DFT results

We ran MS0 on GdCo2Ge2 (gadolinium cobalt germanide) [I4/mmm, tetragonal] and found that its net magnetic moment μ is 0.00 μ_B/atom.
We ran rev-vdW-DF2 on Mg2SOCl2 [C2] and found that its lowest Γ-point phonon frequency excluding acoustic modes (imaginary reported as negative) is -46.70 1/cm.
We ran PBEsol on La2Pt [Pnma] and found that its enthalpy of formation is -0.78 eV per atom.
We ran RPA@r2SCAN on BaNbAs2 (barium niobium arsenide) [R-3m, rhombohedral] and found that its enthalpy of formation is -0.78 eV per atom.
When Ge2Si5Sn [Pmm2, orthorhombic] is calculated with r2SCAN+rVV10, the computed energy gap is 0.43 eV.
We ran LDA (VWN)+SOC on RuIn2 [P4/mmm] and found that its density of electronic states g(E) within roughly 0.4 eV on either side of the Fermi level is 0.490 states/eV per atom.
When AgO3Se [P21/m, monoclinic] (in the AgTeO3 lattice) is calculated with HSE06, the computed direct gap Eg,dir is 1.727 eV.
We ran r²SCAN on LuAuO2 (lutetium gold oxide) [R-3m, rhombohedral] and found that its computed direct gap Eg,dir is 2.950 eV.
When Mn5B3 (manganese boride) [I4/mcm, tetragonal] is calculated with PBEsol, the incompressibility is 284 GPa.
We ran PBEsol on NaCaLuH6 (sodium calcium lutetium hydride) [P-6, hexagonal] (under biaxial strain of -0.8% in the (11-20) plane) and found that its computed energy gap is 2.97 eV.
We ran r2SCAN+rVV10 on Cl7IMo2O2 [P1, triclinic] (remark: doubtful) and found that its hole effective mass (harmonic mean over directions) is 3.046 m_e.
When Au2Pd10SSe [I4/mmm, tetragonal] (ε_[001] = +1%, uniaxial) is calculated with mTASK, the density of electronic states g(E) within roughly 0.4 eV on either side of the Fermi level is 0.568 states/eV per atom.
When KLaHf2O6 [Amm2] (at 7.5 GPa) is calculated with PBEsol, the volume is 13.1 Å³/atom.
When AgEuFTe [P4/nmm, tetragonal] (ε_[110] = +3%, uniaxial) is calculated with HSE06, the largest atomic spin magnetic moment is 6.724 μ_B.
When Ga4Sb2SeSn [I-42m, tetragonal] is calculated with MACE-MPA-0 (machine-learned potential), the enthalpy of formation is -0.18 eV per atom.
We ran HSE06 on Sc2CuAgO4 (scandium copper silver oxide) [C2/m, monoclinic] and found that its computed direct gap Eg,dir is 3.814 eV.
When the Sc-Cu-Li compound Sc3Cu2Li [P4/mmm, tetragonal] is calculated with HSE06, the computed energy gap is 0.00 eV.
We ran AM05 on CrRu5Si4 (chromium ruthenium silicide) [P4/mmm, tetragonal] (remark: not the ground state) and found that its density of electronic states g(E) within roughly 0.2 eV on either side of the Fermi level is 0.419 states/eV per atom and its largest atomic spin magnetic moment is 1.885 μ_B.
We ran PBEsol on CN4Si2 [Aea2, orthorhombic] (ε_[010] = -1%, uniaxial) and found that its hole effective mass (harmonic mean over directions) is 1.832 m_e, its energy difference ΔE with respect to the unstrained lattice is 1.386 meV atom⁻¹ and its applied uniaxial stress (σ > 0 for tension) is -3.289 GPa.
We ran r²SCAN on the Co-Ga-Al compound Co3Ga2Al [I4/mmm, tetragonal] (ordered I4/mmm structure with 67% unlike-atom pairs) and found that its computed energy gap is 0.00 eV.
We ran OFR2 on TaTiNbW4Cr [Cm] and found that its density of electronic states g(E) within roughly 0.4 eV on either side of the Fermi level is 0.886 states/eV per atom.
When C6H2B2Cl2O4 [P-1, triclinic] is calculated with r2SCAN+D3(BJ), the computed energy gap is 3.70 eV.
When the Co-Pt compound CoPt3 [P4/mmm, tetragonal] is calculated with PBEsol, the polycrystalline Poisson's ratio ν (Hill average) is 0.331, the longitudinal acoustic velocity (polycrystalline average) is 4.611 km s⁻¹, the transverse sound velocity vt of the polycrystalline aggregate is 2.317 km s⁻¹ and the Debye temperature ΘD from the average sound velocity is 321.1 K.
When AsGa2P [Cm, monoclinic] (under biaxial strain of +2% in the (010) plane) is calculated with LDA, the computed energy gap is 0.63 eV. In the lab, unstrained AsGa2P (alloy, F-43m) shows a band gap of 2.0 eV (300 K).
When C4H5N3O2 [P1, triclinic] (at 6 GPa) is calculated with rVV10, the volume is 7.6 Å³/atom. Experiment gives C4H5N3O2 (P1) at ambient pressure a volume of 9.69 Å³/atom (105 K, diffraction).
When the Hf-Ru-Ni compound Hf3Ru2Ni [P4/mmm, tetragonal] is calculated with vdW-DF-C09, the density of electronic states g(E) within roughly 0.4 eV on either side of the Fermi level is 0.643 states/eV per atom.
We ran RS-DDH on Mg2ZrSnO6 [R3] and found that its computed energy gap is 6.45 eV.
We ran LDA on the Sc-Ir-Rh compound ScIrRh2 [P4/mmm, tetragonal] and found that its density of electronic states g(E) within roughly 0.2 eV on either side of the Fermi level is 0.925 states/eV per atom and its mean Fermi velocity ⟨vF⟩ is 4.148 10⁵ m/s.
We ran PET-OMAD-S (machine-learned potential) on AgLaSSrTe2 [Cmcm, orthorhombic] and found that its incompressibility is 42 GPa.
When the La-Zn-Al-In compound La4Zn4Al3In [Pm, monoclinic] is calculated with HISS, the computed energy gap is 0.00 eV.
When the Hf-V-Rh compound Hf2V3Rh [R-3m, rhombohedral] (+1% (0001) biaxial strain, out-of-plane dimension fixed) is calculated with r²SCAN, the density of electronic states g(E) within roughly 0.2 eV on either side of the Fermi level is 0.533 states/eV per atom, the energy difference ΔE with respect to the unstrained lattice is 3.818 meV atom⁻¹ and the direction-averaged in-plane stress σip (positive for tension) is 3.711 GPa.
When BaBiO6SnSr [F-43m, cubic] is calculated with PBEsol, the enthalpy of formation is -2.00 eV per atom.